DFT-PBEsol gives CoGa2 (P4/mmm, No. 123) (-2% isotropic strain within the (110) plane) a mean density of states in a window of roughly ±0.2 eV centred on EF of 0.531 states/eV per atom, a Fermi-surface average of vF of 5.390 10⁵ m/s, a ħω_p (directional average) of 5.911 eV, a directionally averaged resistivity–mean free path product of 9.058 10⁻¹⁶ Ω m², a strain energy per atom of 8.799 meV atom⁻¹ and a ⟨σ∥⟩ (tension positive) of -5.012 GPa.
PET-OMAD-S (machine-learned potential) gives GaAl2N3 (P-3m1) an orientation-averaged phonon thermal conductivity at 300 K of 17.08 W/m·K, a phonon thermal conductivity perpendicular to the c-axis at 300 K of 18.31 W/m·K, a lattice contribution to the c-axis thermal conductivity at 300 K of 14.63 W/m·K and a directionally averaged lattice thermal conductivity at 300 K without isotope scattering of 17.21 W/m·K.
SevenNet-l3i5 (machine-learned potential) gives Mg2Si2PSb3 (C2, No. 5) a formation enthalpy of -0.1 eV per atom.
AM05 gives Ca3MnCuO5 (Imm2, No. 44) a net magnetization of 0.4 Bohr magnetons per atom.
DFT-r2SCAN predicts that Ag2CdSe4 (I41/a) (at 2 GPa) (remark: doubtful: the cell's symmetry or starting geometry may have kept it from a lower structure) has a min. optical phonon freq. at Γ (imag. as negative) of 36.76 cm⁻¹.
DFT-r2SCAN predicts that Ag2In2TeS3 (C2, No. 5) has a me* of 0.11 m_0.
DFT-HSE06 predicts that PtCu3 (Pm-3m) (+1% uniaxial strain along [110]) has a V/N of 13 A^3/atom.
rSCAN gives Sr2ScAlO6 (Fm-3m, No. 225) (remark: doubtful: it includes the strain energy of another functional's geometry) a formation enthalpy of -3.0 eV per atom.
DFT-r2SCAN predicts that Sc3InN4 (C2/m) has a min. optical phonon freq. at Γ (imag. as negative) of 137.8 cm⁻¹, an orientation-averaged phonon thermal conductivity at 300 K of 13.80 W/m·K and a directionally averaged lattice thermal conductivity at 300 K without isotope scattering of 13.81 W/m·K.
DFT-r2SCAN predicts that HfRh2Cu (P4/mmm, No. 123) has a V/N of 15 A^3/atom.
r²SCAN+D3(BJ)-ATM predicts that TiPdIn (Cmcm, No. 63) has a net magnetization of 0.2 Bohr magnetons per atom.
DFT-HSE06 predicts that GaAl3As2Sb2 (P3m1, No. 156) has a me* of 0.08 m_0.
DFT-HSE06 gives Sr2WO5 (C2/c, No. 15) ((001) biaxial strain, ε∥ = +2.4%, ε⊥ = 0) a calculated VBM–CBM gap of 3.7 eV. In the lab, unstrained Sr2WO5 (Pna21) shows a band gap of 4.0 eV (powder, UV-vis diffuse reflectance).
DFT-HSE06 gives AuB (I4/mmm) (on the lattice of PtB) (remark: without LO-TO splitting) a maximum zone-center phonon frequency (no LO-TO splitting) of 993 cm⁻¹.
DFT-HSE06 predicts that SrYAgS2Se (Cmcm, No. 63) has a min. optical phonon freq. at Γ (imag. as negative) of 33.82 cm⁻¹.
MACE-MPA-0 (machine-learned potential) predicts that Ta4NiAl (I422) has a V/N of 17 A^3/atom.
DFT-PBEsol predicts that VMnAl2 (F-43m, No. 216) (-1% axial strain in the [110] direction) has a min. optical phonon freq. at Γ (imag. as negative) of 208.8 cm⁻¹.
PET-OMAD-S (machine-learned potential) predicts that InGaN2 (P3m1, No. 156) (-3% axial strain in the [0001] direction) (remark: without LO-TO splitting) has a maximum zone-center phonon frequency (no LO-TO splitting) of 655 cm⁻¹.
DFT-HSE06 predicts that TlIn4IBr4 (Imm2, No. 44) has a calculated VBM–CBM gap of 2.0 eV.
DFT-r2SCAN gives AgCuF6 (R-3) (-1.2% biaxial strain in the (11-20) plane) a net magnetization of 0.0 Bohr magnetons per atom.
DFT-PBEsol predicts that RbMgN3O6 (R3, No. 146) (lattice fixed to that of CsMgN3O6) (remark: without LO-TO splitting) has a maximum zone-center phonon frequency (no LO-TO splitting) of 1387 cm⁻¹.
HSE06+D3 gives BCl (P4_2/nmc, No. 137) (external pressure of 1 GPa) a relative volume variation of -12.10 %.
DFT-HSE06 gives LaScN2 (Cmmm, No. 65) (lattice fixed to that of YScN2) a calculated VBM–CBM gap of 0.0 eV.
BEEF-vdW predicts that α-B (R-3m) has a V/N of 7 A^3/atom. Experiment gives B (R-3m) a volume of 7.32 Å³/atom (diffraction).
vdW-DF-C09 predicts that Cd4S2SeTe (Amm2, No. 38) has a Debye temperature (elastic) of 157.7 K.
DFT-r2SCAN predicts that Si3Sn (C2/m, No. 12) (remark: without LO-TO splitting) has a maximum zone-center phonon frequency (no LO-TO splitting) of 476 cm⁻¹.
DFT-PBEsol predicts that chalcopyrite ZnSiN2 has a static dielectric constant κ of 10.
DFT-r2SCAN predicts that chalcopyrite ZnGeSb2 (I-42d, No. 122) (+3% isotropic strain within the (001) plane) has a strain energy per atom of 12.39 meV atom⁻¹ and a ⟨σ∥⟩ (tension positive) of 2.233 GPa.
DFT (LDA) gives YInBr6 (C2, No. 5) a V/N of 30 A^3/atom.
SevenNet-l3i5 (machine-learned potential) gives HHgOF (Pnma, No. 62) a V/N of 14 A^3/atom. Experimentally, HHgOF (P212121) has a volume of 12.59 Å³/atom (diffraction).
AK13 predicts that Cs2HgPbS4 (C2, No. 5) has a me* of 1.55 m_0.
DFT-r2SCAN gives Cs2TlVSe4 (I-42m, No. 121) a me* of 1.47 m_0.